First-principles data

Crystal; Symmetry; System; Functional; Remark; Result; measured
BaCrF6; R-3m, #166; -; DFT-r2SCAN; -; "lattice parameter a 7.354 angstrom; unit cell dimension c 7.103 angstrom; calculated density 4.542 g cm⁻³; average nearest-neighbor distance 1.945 angstrom; minimum distance from F to its nearest neighbors 1.826 angstrom; first-shell F bond distance (max.) 1.826 angstrom"; a = 7.328, c = 7.137 Å
AuPdZn; I4mm, #107; -; DFT-r2SCAN; -; "lattice parameter a 2.945 angstrom; unit cell dimension c 10.51 angstrom; calculated density 13.43 g cm⁻³; average nearest-neighbor distance 2.628 angstrom; minimum distance from Pd to its nearest neighbors 2.587 angstrom; first-shell Pd bond distance (max.) 2.945 angstrom"; -
NbPt3Ru6Ta2; C2/m, #12; under 4 GPa pressure; DFT-r2SCAN; -; "lattice parameter a 9.430 angstrom; b 5.519 angstrom; unit cell dimension c 6.716 angstrom; calculated density 15.65 g cm⁻³; average nearest-neighbor distance 2.730 angstrom; minimum distance from Nb to its nearest neighbors 2.732 angstrom"; -
PtSe3TeZr; P3m1, #156; -; r2SCAN+rVV10; -; "lattice parameter a 3.821 angstrom; unit cell dimension c 11.82 angstrom; calculated density 7.232 g cm⁻³; average nearest-neighbor distance 2.642 angstrom"; -
MgGa2O4; R3m; -; DFT-r2SCAN; -; "lattice parameter a 5.880 angstrom; unit cell dimension c 14.37 angstrom; calculated density 5.276 g cm⁻³; average nearest-neighbor distance 1.931 angstrom"; MgGa2O4 (spinel, Fd-3m): density 5.298 g/cm³ (X-ray density)
C2F6S; P2_1/m, #11; under 1 GPa pressure; r2SCAN+D3(BJ); -; "lattice parameter a 5.480 angstrom; b 6.993 angstrom; unit cell dimension c 6.041 angstrom; calculated density 2.508 g cm⁻³; average nearest-neighbor distance 1.440 angstrom; minimum distance from F to its nearest neighbors 1.348 angstrom"; -
PtSi2Ti2; Immm, #71; -; DFT-r2SCAN; -; "lattice parameter a 3.753 angstrom; b 5.220 angstrom; unit cell dimension c 7.623 angstrom; calculated density 7.716 g cm⁻³; average nearest-neighbor distance 2.459 angstrom"; -
orthorhombic Bi2O5Si; Cmc2_1, #36; under uniaxial strain of -3% in the [100] direction; DFT-r2SCAN; -; "lattice parameter a 14.78 angstrom; b 5.560 angstrom; unit cell dimension c 5.355 angstrom; calculated density 7.939 g cm⁻³; average nearest-neighbor distance 1.892 angstrom; minimum distance from Si to its nearest neighbors 1.604 angstrom"; Bi2O5Si (Cmc21): a = 15.19, c = 5.314 Å (on the paper's own axes)
LiZnP; F-43m; -; DFT-r2SCAN; -; "lattice parameter a 5.702 angstrom; calculated density 3.700 g cm⁻³; average nearest-neighbor distance 2.469 angstrom"; a = 5.76 Å
4H-SnS2; P63mc; -; r2SCAN+D3(BJ); -; "lattice parameter a 3.659 angstrom; unit cell dimension c 11.90 angstrom; calculated density 4.401 g cm⁻³; average nearest-neighbor distance 2.569 angstrom; minimum distance from Sn to its nearest neighbors 2.568 angstrom; first-shell Sn bond distance (max.) 2.569 angstrom"; "a = 3.649 Å (C27 polytype); SnS2 (berndtite, P-3m1): density 4.5 g/cm³ (synthetic)"
Mo2Nb4W3; P-3m1, #164; -; DFT-r2SCAN; -; "lattice parameter a 4.540 angstrom; unit cell dimension c 8.401 angstrom; calculated density 12.35 g cm⁻³; average nearest-neighbor distance 2.741 angstrom"; -
MnGa; P213; -; DFT-r2SCAN; -; "lattice parameter a 4.876 angstrom; calculated density 7.144 g cm⁻³; average nearest-neighbor distance 2.582 angstrom"; -
Y3Ru2In; P4/mmm; -; DFT-r2SCAN; -; "lattice parameter a 3.466 angstrom; unit cell dimension c 10.96 angstrom; calculated density 7.365 g cm⁻³; average nearest-neighbor distance 2.987 angstrom; minimum distance from Y to its nearest neighbors 2.912 angstrom; first-shell Y bond distance (max.) 3.466 angstrom"; -
CsRbAu2I2F4; Cm; -; DFT-PBEsol; doubtful; lattice parameter a 9.919 angstrom; -
ordered Hf0.5Ti0.5Se2; P2/m, #10; under 2 GPa pressure; r2SCAN+D3(BJ); -; "lattice parameter a 5.908 angstrom; b 3.619 angstrom; unit cell dimension c 6.267 angstrom; calculated density 6.720 g cm⁻³; average nearest-neighbor distance 2.571 angstrom; minimum distance from Hf to its nearest neighbors 2.630 angstrom"; -
MgCdIn; F-43m; -; DFT-r2SCAN; -; "lattice parameter a 6.691 angstrom; calculated density 5.577 g cm⁻³; average nearest-neighbor distance 2.897 angstrom; average distance from Cd to its 8 nearest neighbors 2.897 angstrom"; -
Ba2CN2Br2; C2/m; -1.5% biaxial strain in the (001) plane; DFT-r2SCAN; -; "lattice parameter a 10.21 angstrom; b 4.611 angstrom; unit cell dimension c 7.973 angstrom; calculated density 4.222 g cm⁻³; average nearest-neighbor distance 2.255 angstrom; minimum distance from Br to its nearest neighbors 3.245 angstrom"; -
ordered Sc0.5In0.5N; R-3m, #166; under 10 GPa pressure; DFT-r2SCAN; -; "lattice parameter a 3.218 angstrom; unit cell dimension c 15.43 angstrom; calculated density 6.758 g cm⁻³; average nearest-neighbor distance 2.244 angstrom; minimum distance from In to its nearest neighbors 2.293 angstrom; first-shell In bond distance (max.) 2.293 angstrom"; -
AlB2-type B2Mn; -; under uniaxial strain of -0.75% in the [1-100] direction; DFT-r2SCAN; -; "lattice parameter a 2.989 angstrom; unit cell dimension c 3.024 angstrom; calculated density 5.408 g cm⁻³; average nearest-neighbor distance 1.913 angstrom; minimum distance from B to its nearest neighbors 1.724 angstrom; first-shell B bond distance (max.) 1.733 angstrom"; "unstrained B2Mn (P6/mmm): a = 3.006, c = 3.037 Å (powder X-ray diffraction); unstrained B2Mn (hexagonal, P6/mmm): density 5.3 g/cm³ (298 K)"
ordered Mg0.25Zn0.75Se; R3m, #160; -; DFT-HSE06; -; "lattice parameter a 4.072 angstrom; unit cell dimension c 40.02 angstrom; calculated density 4.651 g cm⁻³; average nearest-neighbor distance 2.478 angstrom"; -
orthorhombic Cd2O4Sn; -; -; DFT-HSE06; -; "lattice parameter a 5.568 angstrom; b 9.970 angstrom; unit cell dimension c 3.194 angstrom; calculated density 7.633 g cm⁻³; average nearest-neighbor distance 2.123 angstrom; minimum distance from Cd to its nearest neighbors 2.259 angstrom"; a = 5.546, b = 9.888, c = 3.193 Å (diffraction, on the paper's own axes)
ilmenite-type MgO3Si; -; under uniaxial strain of -0.75% in the [1-100] direction; DFT-r2SCAN; -; "lattice parameter a 4.707 angstrom; unit cell dimension c 13.58 angstrom; calculated density 3.820 g cm⁻³; average nearest-neighbor distance 1.806 angstrom; minimum distance from Mg to its nearest neighbors 1.987 angstrom; first-shell Mg bond distance (max.) 2.175 angstrom"; "unstrained MgO3Si (R-3): a = 4.729, c = 13.559 Å (diffraction); unstrained MgO3Si (ilmenite, R-3): density 3.807 g/cm³ (298 K)"
Ba2BiO6Sb; R-3, #148; -; DFT-PBEsol; -; "lattice parameter a 6.070 angstrom; unit cell dimension c 14.62 angstrom; calculated density 7.489 g cm⁻³; average nearest-neighbor distance 2.179 angstrom"; a = 6.057, c = 14.781 Å (diffraction)
Nb2O3; C2/c, #15; -; DFT-PBEsol; -; "lattice parameter a 9.220 angstrom; b 5.216 angstrom; unit cell dimension c 5.173 angstrom; calculated density 6.992 g cm⁻³; average nearest-neighbor distance 2.063 angstrom; lattice parameter β (conventional cell) 116.8 degrees"; -